Computed values

When Si0.5Ge0.5 (alloy, amorphous) is measured, the optical gap is 1.43 eV (film, hydrogenated a-Si,Ge:H, about 50 at.% Ge, magnetron sputtered, Tauc plot). With HSE06, we obtain for zinc-blende Si0.5Ge0.5 a theoretical energy band gap of 1.09 eV.
With HSE06@PBE, we obtain for a freestanding sheet of monoclinic Cl2 Hf1 P2 Zr1 in Pm (1 layer thick) a theoretical energy band gap of 2.82 eV.
Experiment gives SrTiO3 (Pm-3m) a band gap of 3.27 eV (perovskite). With GW (G₀W₀@PBE), we obtain for cubic SrTiO3 in Pm-3m a theoretical energy band gap of 3.39 eV.
With WC, we obtain for NbW in Cmmm a theoretical energy band gap of 0.00 eV.
Calculations on monoclinic Hf1 N2 O1 Ti1 in Cc with HSE06 yield a theoretical energy band gap of 2.89 eV.
In experiments on Ga1 In1 O3 (β-Ga2O3 type, C2/m), the band gap is 3.3 eV (approximate). Calculations on rhombohedral Ga1 In1 O3 in R-3 with PBE yield a theoretical energy band gap of 1.74 eV.
With HSE06@PBE, we obtain for rhombohedral Na1 O3 Pd2 in R-3m a theoretical energy band gap of 1.44 eV.
Calculations on orthorhombic C5 Ge1 Si6 in Pmm2 with r2SCAN yield a theoretical energy band gap of 0.00 eV.
Calculations on orthorhombic Hf1 La2 O7 Ti1 in Imma with HSE06 yield a theoretical energy band gap of 4.76 eV.
Experiment gives GaAs (zincblende, F-43m) a band gap of 1.4 eV. With WC, we obtain for wurtzite GaAs in P63mc a theoretical energy band gap of 0.37 eV.
Calculations on monoclinic Al1 Ga1 In1 N3 in Cm with r2SCAN+D3(BJ) yield a theoretical energy band gap of 1.74 eV.
In experiments on Mo1 S1 Se1 (P3m1), the optical gap is 1.68 eV (film, 1 layer, photoluminescence). With vdW-DF-cx, we obtain for trigonal Mo1 S1 Se1 in P-3m1 a theoretical energy band gap of 0.58 eV.
In experiments on SrZn2N2 (P-3m1), the band gap is 1.6 eV (powder). Calculations on SrZn2N2 in P-3m1 with HSE06@PBE yield a theoretical energy band gap of 1.68 eV.
Experiment gives bulk Ge1 N2 Zn1 (beta-NaFeO2-type orthorhombic, Pna21) a band gap of 3.4 eV (powder, UV-vis diffuse reflectance). Calculations on a (10-10) slab of rhombohedral Ge1 N2 Zn1 in R-3m (thickness t = 5.1 Å) with r2SCAN yield a theoretical energy band gap of 0.00 eV.
Measurements on bulk Zn0.5Cd0.5Se (alloy, F-43m) find a band gap of 2.1 eV (experimental value quoted from Adachi's 2009 compilation). With HSE06@PBE, we obtain for a (11-20) slab of rhombohedral ordered Zn0.5Cd0.5Se in R3m (thickness t = 8.3 Å) a theoretical energy band gap of 2.47 eV.
Measurements on bulk RuGe (B20 cubic, P213) find a band gap of 0.15 eV (ceramic, electrical resistivity). Calculations on a (001) slab of B20 RuGe (thickness t = 9.8 Å) with HSE06 yield a theoretical energy band gap of 0.00 eV.
Calculations on monoclinic ordered NiAl0.5In2.5 in P2/m with vdW-DF-cx yield a theoretical energy band gap of 0.00 eV.
Calculations on a (11-20) slab of trigonal Cd1 Mg2 O4 Zn1 in P3m1 (thickness t = 8.3 Å) with HSE06 yield a theoretical energy band gap of 3.06 eV.
In the lab, bulk Bi2 S1 Te2 (R-3m) shows a band gap of 0.22 eV (polycrystal, from the Seebeck coefficient against temperature). With GLLB-SC, we obtain for a freestanding sheet of rhombohedral Bi2 S1 Te2 in R3m (1 layer thick) a theoretical energy band gap of 2.09 eV.
With HSE06@PBE, we obtain for a (0001)-oriented film of Al1 N1 (~15 Å thick) a theoretical energy band gap of 4.36 eV.
Calculations on a freestanding sheet of trigonal ordered AlSe0.5S0.5 in P-3m1 (1 layer thick) with PBEsol+D3 yield a theoretical energy band gap of 1.99 eV.
Calculations on a (100) slab of tetragonal As2 Ca1 Co2 in I4/mmm (thickness t = 4.0 Å) with WC yield a theoretical energy band gap of 0.00 eV.
Calculations on orthorhombic Ge5 Si1 in Imm2 with HSE06@PBE yield a theoretical energy band gap of 0.74 eV.
With PBE, we obtain for orthorhombic Mn3 Sb2 Ta3 in Pmm2 a theoretical energy band gap of 0.00 eV.
In experiments on CdTe (P63mc), the band gap is 1.47 eV (film, UV-Vis absorption). Calculations on wurtzite CdTe in P63mc with LDA yield a theoretical energy band gap of 0.58 eV.
Calculations on a (11-20) slab of rhombohedral Mg1 S1 Sn1 Te1 in R3m (thickness t = 18.3 Å) with HSE06@PBE yield a theoretical energy band gap of 0.81 eV.
With HSE06, we obtain for a (010) slab of orthorhombic N2 O1 Si2 in Cmc21 (thickness t = 8.3 Å) a theoretical energy band gap of 4.33 eV.
In the lab, bulk Ag (Fm-3m) shows a band gap of 0 eV (a metal, no gap). With PBE, we obtain for a (001) slab of face-centered cubic Ag (thickness t = 14.2 Å) a theoretical energy band gap of 0.00 eV.
Calculations on monoclinic ordered Sn0.75Si0.25O2 in P2 with HSE06@PBE yield a theoretical energy band gap of 3.58 eV.
Calculations on the (110) surface of Pb2TeS in P4/mmm (9.4 Å film) with LDA (remark: doubtful: the gap is so narrow that the bands may be crossed or inverted) yield a theoretical energy band gap of 0.09 eV.
Calculations on a (0001) slab of beta-Ge3N4 (thickness t = 4.7 Å) with PBE yield a theoretical energy band gap of 0.33 eV.
Experiment gives HfO2 (phase not stated) a band gap of 5.9 eV. Calculations on t-HfO2 with SCAN yield a theoretical energy band gap of 5.13 eV.